Crystal; Symmetry; System; Method; Remark; Result; expt.
cubic In4As3P; P-43m; -; GFN1-xTB (tight binding); -; volume 27.7 Å³/atom; -
CrBr2; P-1; -1% biaxial strain in the (001) plane; DFT (LDA); -; magnetic moment 0.00 μB/atom; -
tetragonal AgCuSn; I4/mmm; ε_[110] = -2.4%, uniaxial; DFT (LDA); -; density of states within about 0.2 eV of the Fermi level 0.312 states/eV per atom; -
orthorhombic Sn3MgO4; Amm2; (001) plane strained biaxially by +0.8%; PBE+D3(BJ); -; volume 17.5 Å³/atom; -
cubic CuPt; Pm-3m; -; rSCAN; doubtful: it includes the strain energy of another functional's geometry; energy relative to the CuPt type structure 52.49 meV/atom; -
trigonal TiSiC2; P3m1; P3m1-ordered, unlike-pair fraction 12%; DFT (r2SCAN); doubtful: it includes the strain energy of another functional's geometry; formation energy -0.31 eV/atom; -
trigonal CuZnS2; P3m1; (0001) plane strained biaxially by +2%; PET-MAD-S 1.6 (machine-learned potential); without LO-TO splitting; highest zone-center phonon 313 cm-1; -
B4NPAs2; P-42m; -; GFN1-xTB (tight binding); -; elastic constant C44 175.1 GPa; -
trigonal Sn3Se4Te2; P-3m1; -; rSCAN; -; density of states within about 0.2 eV of the Fermi level 0.207 states/eV per atom; -
γ-MgH2; Pbcn; starting space group Pbcn; hybrid DFT (HSE06); -; calculated smallest direct gap 4.893 eV; -
Pt; -; -; revPBE; -; bulk modulus 240 GPa; bulk modulus = 278 GPa
γ-MoC; P-6m2; external pressure of 12 GPa; RPBE; without LO-TO splitting; highest zone-center phonon 621 cm-1; -
KLiH2S2; P-4m2; -; RPBE+D3; -; volume 20.5 Å³/atom; -
PtCu3; Pm-3m; -; DFT-PBE; -; "density 12.29 g/cm³; mean distance to the nearest neighbour 2.641 Å; lattice constant a 3.735 Å; mean distance from the Cu site to its 12 nearest neighbours 2.641 Å"; a = 3.682 Å (ordered Cu3Au type)
AsSbSTe2; -; free-standing 2D crystal, +3.2% in-plane biaxial strain; RPBE; doubtful; electron affinity 5.04 eV; -
tetragonal Hf3ZrO8; P-42m; ε_[001] = -2%, uniaxial; DFT (r2SCAN); doubtful: two programs disagree under PBEsol; electron effective mass 0.88 m_e; -
trigonal MoNiP2; P-3m1; (0001) plane strained biaxially by -1.6%; DFT-PBEsol; -; "density of states within about 0.2 eV of the Fermi level 0.251 states/eV per atom; energy relative to the unstrained cell 7.300 meV/atom; mean in-plane stress, positive in tension -5.558 GPa"; -
monoclinic MgZn3O4; Pm; -; DFT (r2SCAN); -; "lattice constant a 5.572 Å; lattice constant b 3.229 Å; lattice constant c 10.70 Å; density 4.987 g/cm³; mean distance to the nearest neighbour 1.968 Å; β of the conventional cell 100.2 °"; -
orthorhombic Ti2MoRu3Si3; Amm2; -; PET-OMAD-S (machine-learned potential); -; lowest optical phonon at the zone centre (negative if imaginary) 97.71 cm⁻¹; -
tetragonal SnSi3; P-4m2; ε_[110] = +1.5%, uniaxial; revPBE; -; volume 24.4 Å³/atom; -
MgZnSn2O6; R3; -; BLYP; -; formation energy -1.79 eV/atom; -
monoclinic GaAlBi2; Cm; -; DFT-PBE; -; mean distance from the Bi site to its 4 nearest neighbours 2.790 Å; -
Hf2ZrTiS2Se6; Cm; -; r2SCAN+D3(BJ); -; "lattice constant a 25.18 Å; lattice constant b 3.677 Å; lattice constant c 6.364 Å; density 6.021 g/cm³; mean distance to the nearest neighbour 2.582 Å; β of the conventional cell 104.6 °"; -
tetragonal Ba2FeNbO6; P4/mmm; (001) plane strained biaxially by -3%; DFT-PBEsol; not the ground state; calculated band gap 0.00 eV; -